Calculations on the (100) surface of RuPd2NiGe2 (space group P4/nmm) (7.3 Å film) with PBE yield a D(E) averaged from about 0.2 eV below to about 0.2 eV above EF of 0.781 states/eV per atom.

Calculations on the neutral point defect v_Se (site 3 of 3) in a sheet of ordered As₂S₁.₅Se₁.₅ (30-atom cell) with r2SCAN+rVV10 (remark: doubtful) yield an ionization potential of 5.43 eV.

With PBEsol, we obtain for the (100) surface of FeCoB₂ (space group Pmn2₁, no. 31) (6.0 Å film) an electron work function of 5.15 eV.

In experiments on undoped SiO2 (P42/mnm), the optical gap is 8.75 eV (single crystal, 290 K, optical absorption threshold). Calculations on the point defect N_O in stishovite (SiO₂) (1 in 16) with PBE0@PBE yield a calculated widest band gap in the vicinity of the Fermi level of 4.373 eV, a calculated occupied-unoccupied gap of 3.448 eV, a total spin magnetic moment of the cell of 1 μ_B and a largest atomic spin magnetic moment of 0.285 μ_B.

Measurements on bulk Cu (Fm-3m) find a band gap of 0 eV (a metal, no gap). Calculations on the (110) surface of fcc Cu (5.1 Å film) with AM05 yield a calculated electronic band gap of 0.00 eV.

With PET-MAD-S 1.6 (machine-learned potential), we obtain for Cu₂GaBS₄ (space group I-4, no. 82) a ΔHf of -0.60 eV atom⁻¹.

Calculations on the neutral point defect v_Ga (site 2 of 3) in ordered Ga₀.₇₅Al₀.₂₅N (space group P3m1, no. 156) (32-atom cell, from the pure elements) with SevenNet-l3i5 (machine-learned potential) yield a formation energy of 7.09 eV.

Calculations on the (110) surface of Sc₂AlN₃ (space group I4/mmm, no. 139) (6.6 Å film) with LDA yield an ionization potential of 3.99 eV.

With SevenNet-l3i5 (machine-learned potential), we obtain for InAlCTe (space group R3m) a V/N of 20.0 Å³/atom.

With PBEsol, we obtain for CuBi₂ (space group I4/mcm, no. 140) a cell parameter a of 7.087 Å and a lattice parameter c of 5.583 Å.

Calculations on the (100) surface of BaFe₂PAs (space group I4mm, no. 107) (3.8 Å film) with LDA yield a D(E) averaged from about 0.2 eV below to about 0.2 eV above EF of 0.949 states/eV per atom, a degree of spin polarisation around EF of -62.88 % and a largest atomic spin magnetic moment of 1.916 μ_B.

In experiments on BP (F-43m), the formation enthalpy is -27.6 kcal/mol (cubic, 298 K). With PET-OMAD-S+D3(BJ) (machine-learned potential), we obtain for zinc-blende BP (space group F-43m) a ΔHf of -0.46 eV atom⁻¹.

Calculations on rutile VO2 (space group P42/mnm) with r²SCAN yield a D(E) averaged from about 0.4 eV below to about 0.4 eV above EF of 0.447 states/eV per atom, a degree of spin polarisation around EF of 99.23 % and a largest atomic spin magnetic moment of 0.878 μ_B.

With PBEsol, we obtain for the neutral point defect v_As (next to 2 As, 2 Hf and 3 Zr) in ordered Hf₀.₅Zr₀.₅As₂ (space group Pmn2₁, no. 31) (24-atom cell) a mean outward relaxation of the nearest neighbours around the defect of 0.011 Å and a maximum host-atom displacement of 0.114 Å.

Calculations on the neutral point defect v_S (site 2 of 4) in ordered W₀.₇₅Mo₀.₂₅S₂ (space group Imm2, no. 44) (24-atom cell) with PBE+D3(BJ) yield a mean outward relaxation of the nearest neighbours around the defect of -0.043 Å and a maximum host-atom displacement of 0.052 Å.

Calculations on MgCdTe2 (space group P-4m2) with HSE06@PBE yield a calculated widest band gap in the vicinity of the Fermi level of 2.131 eV and a calculated occupied-unoccupied gap of 2.131 eV.